Computed values

PBE0@PBE run on MgGeO3 ilmenite(0001) surface, film thickness 9.2 Å finished: computed band gap = 6.27 eV; vs expt.: bulk MgGeO3 (Pbca): optical gap = 5.68 eV (polycrystal, 295 K, diffuse reflectance)
PBE+D3(BJ) run on hexagonal TaSe2 (P63/mmc, no. 194), sheet, 3-layer finished: density of states within about 0.2 eV of the Fermi level = 0.802 states/eV per atom
r²SCAN run on trigonal HfSiC2 (P3m1, no. 156) (remark: doubtful) finished: formation energy = -0.21 eV per atom
PET-OMat-S (machine-learned potential) run on spinel CuCr2Se4 finished: volume = 20.0 Å³ per atom; vs expt.: volume = 19.72 Å³/atom (293 K, diffraction)
r²SCAN run on TiSi (Cmmm), Hf substituting for Ti, 6.25% Hf finished: lattice constant a = 3.648 Å, lattice constant b = 4.217 Å, lattice constant c = 3.804 Å, mean distance from the doped site to its 12 nearest neighbours = 2.818 Å, change in volume per atom = 1.552 %
r2SCAN+D3(BJ) run on monoclinic ThTe2I2 (C2/m, no. 12), sheet, 3-layer finished: mean distance to the nearest neighbour = 2.992 Å, height between the outermost atoms = 19.55 Å, mean spacing of the layers = 7.301 Å
GGA-PBE run on MnFe, (101) film, thickness ≈ 8 Å, indexed as {111} in the underlying cubic cell, Co substituted for the outermost Mn (remark: doubtful: the cells may be in different spin or electronic states, so their differences needn't come from the stated change) finished: density of states within about 0.2 eV of the Fermi level = 1.376 states/eV per atom
GGA-PBE run on InAlO3 (R-3c) finished: elastic constant C44 = 45.18 GPa, highest zone-centre vibration of the computed cell = 797.1 cm⁻¹, Poisson's ratio (Hill average) = 0.326, longitudinal speed of sound in a polycrystal = 6.412 km/s, transverse speed of sound in a polycrystal = 3.261 km/s, elastic Debye temperature = 470.7 K